Computed values

Compound	Symmetry	Case	Functional	Remark	ΔEf [eV/atom]	measured
monoclinic IrRuO₄	P2₁/c	superlattice with 1/1 periodicity	revTPSS	doubtful: it includes the strain energy of another functional's geometry	-0.79	-
isoferroplatinum (FePt₃)	-	-	LDA	not the ground state	-0.14	formation enthalpy -82.78 kJ/mol (high-temperature direct synthesis calorimetry)
orthorhombic HfZrCoNi	Amm2	-	r²SCAN+rVV10	-	-0.37	-
trigonal Cr₃Fe₃N₂	P312	superlattice with 2/2 periodicity	r²SCAN	doubtful	-0.03	-
monoclinic BeHgSiGeAs₄	P2	superlattice with 2/2 periodicity	HSE	-	-0.14	-
monoclinic ordered Na₀.₅Li₀.₅TiS₂	P2₁/m	superlattice with 2/2 periodicity	HSE	-	-1.51	-
tetragonal La₄MgAgPb₂	P4/mmm	superlattice with 1/1 periodicity	HSE	-	-0.52	-
BaCo3Pb2	P6/mmm	-	OFR2	doubtful: it includes the strain energy of another functional's geometry	0.32	-
Al2SeSBrCl	Pm	2 + 2 superlattice	TPSS	doubtful: it includes the strain energy of another functional's geometry	-1.16	-
ZrTiPt2Si4	C2/m	2 + 2 superlattice	HSE	-	-0.83	-
monoclinic CrTi₂HfN₄	Cm	-	r²SCAN	doubtful: it includes the strain energy of another functional's geometry	-1.63	-
hexagonal ordered Hf₂OsAl₁.₅In₁.₅	P-6m2	superlattice with 1/1 periodicity	HSE	-	-0.33	-
rhombohedral CsRhS₂	R-3m	-	WC	doubtful: it includes the strain energy of another functional's geometry	-0.78	-
tetragonal Ti₄Ag	I4/mmm	-	MACE-MPA-0 (machine-learned potential)	-	-0.02	-
tetragonal In₃P₂As	I-4m2	-	GGA-PBEsol	-	-0.19	-
trigonal CaSn₂S₃	P-3m1	-	PET-MAD-S 1.6 (machine-learned potential)	-	-1.08	-
rhombohedral Cs₂BiSbS₄	R3m	superlattice with 2/2 periodicity	r²SCAN+rVV10	doubtful: it includes the strain energy of another functional's geometry	-0.89	-
CaMgSn2O6	Amm2	1 + 1 superlattice	HSE	-	-2.10	-
orthorhombic WIrCo₂	Amm2	-	MACE-MPA-0 (machine-learned potential)	-	-0.16	-
rhombohedral CdZn₅Se₃S₃	R3	superlattice with 1/1 periodicity	GGA-PBEsol	-	-0.69	-
trigonal Pd₂CuNiIn₄Bi₂	P3m1	superlattice with 2/2 periodicity	AM05	doubtful: it includes the strain energy of another functional's geometry	-0.14	-
Nb2Ru4TiAl	P4/mmm	1 + 1 superlattice	HSE	doubtful: it includes the strain energy of another functional's geometry	-0.79	-
tetragonal ordered InSe₀.₅S₀.₅	P4/mmm	superlattice with 3/3 periodicity	GGA-PBEsol	-	-0.44	-
tetragonal Hf₂Ni₈AgHg	P-4m2	superlattice with 1/1 periodicity	PET-OMat-S (machine-learned potential)	-	-0.34	-
tetragonal Li₂Nb₂FeRuPb₂	P-4m2	superlattice with 1/1 periodicity	SevenNet-0+D3(BJ) (machine-learned potential)	-	0.03	-
rhombohedral CsBiS₂	R3m	-	RPA@r²SCAN	-	-0.96	-
KScO2	P63/mmc	-	SevenNet-0 (machine-learned potential)	-	-2.80	-
tetragonal Ti₄NiPt	P4/mmm	superlattice with 1/1 periodicity	HSE	-	-0.52	-
orthorhombic indium orthoniobate (InNbO₄)	P2₁2₁2	-	WC	doubtful: it includes the strain energy of another functional's geometry	-2.25	-
tetragonal cuprous aluminum tetrabromide (CuAlBr₄)	I-4	-	GGA-PBEsol	-	-0.97	-
fluorite-type platinum dialuminide	Fm-3m	-	GGA-PBEsol	-	-0.87	formation enthalpy -252 kJ/mol (quoted from the de Boer and Pretorius compilations)
tetragonal Hf₂CrCd	P4/mmm	-	MACE-MPA-0 (machine-learned potential)	-	0.01	-